formula & symmetry & system & theory & remark & result & expt. \\
\hline
LaScAs & #129 & - & r2SCAN meta-GGA & - & resistivity from phonons at 300 K (in the basal plane) 48.78 μΩ cm; resistivity from phonons at 300 K (along c) 123.9 μΩ cm; electron-phonon coupling constant λ 0.403; electrons' mean free path at 300 K 3.106 nm & - \\
ScInS3 & #11 & +1.5% uniaxial strain along [010], other dimensions held & rVV10 & without LO-TO splitting & highest zone-center phonon 352 cm-1 & - \\
La2W4Pb2SiGeC2 & #107 & - & DFT (PBEsol) & - & formation energy -0.12 eV/atom & - \\
Ba2ZnPb & #225 & - & r2SCAN meta-GGA & - & lowest optical phonon at the zone centre (negative if imaginary) 51.96 cm⁻¹ & - \\
Zr2PdZn3In2 & P-4m2 & on the lattice of Zr2PdCu3In2 & r2SCAN meta-GGA & - & resistivity from phonons at 300 K (in the basal plane) 81.27 μΩ cm; resistivity from phonons at 300 K (along c) 81.23 μΩ cm; electron-phonon coupling constant λ 0.851; electrons' mean free path at 300 K 2.807 nm & - \\
Cu2ZnBr4 & I-42m & - & GFN1-xTB (tight binding) & without LO-TO splitting & highest zone-center phonon 192 cm-1 & - \\
Sr2CoIrIn4 & #38 & - & HSE06 hybrid DFT & - & calculated band gap 0.00 eV & - \\
ordered Ga0.25Al0.75N & #215 & +1.5% biaxial strain in the (001) plane, other dimensions held & HSE06 hybrid DFT & - & calculated smallest direct gap 4.532 eV & Ga0.25Al0.75N (alloy, wurtzite, P63mc): band gap 5.25 eV (film, 300 K, deep-UV photoluminescence) \\
BaMgHfSe4 & #125 & - & PET-OMAD-S+D3(BJ) (machine-learned potential) & - & bulk modulus 28 GPa & - \\
PdPtCl6 & R-3 & - & DFT (PBEsol) & without LO-TO splitting & highest zone-center phonon 309 cm-1 & - \\
barium trisulfide & #113 & +0.5% biaxial strain in the (001) plane & DFT (PBEsol) & - & volume 23.9 Å³/atom & unstrained BaS3 (P21212): volume 24.16 Å³/atom (diffraction) \\
Sc3InAl2N6 & #164 & - & r2SCAN meta-GGA & - & hole mass (harmonic mean over directions) 0.650 m_e; shear modulus (Hill average) 137.1 GPa; Young's modulus (Hill average) 341.5 GPa; elastic constant C11 434.9 GPa; elastic constant C12 139.0 GPa & - \\